Computed values

Task: estimate the DFT-r2SCAN result for Tb₂BiO₂ [#139].
Answer: B_0 77 GPa

Measurements on CeCoGe (P4/nmm) find a volume of 19.90 Å³/atom (diffraction).
Task: estimate the DFT-r2SCAN result for CeCoGe [#129].
Answer: volume 19.6 A^3/atom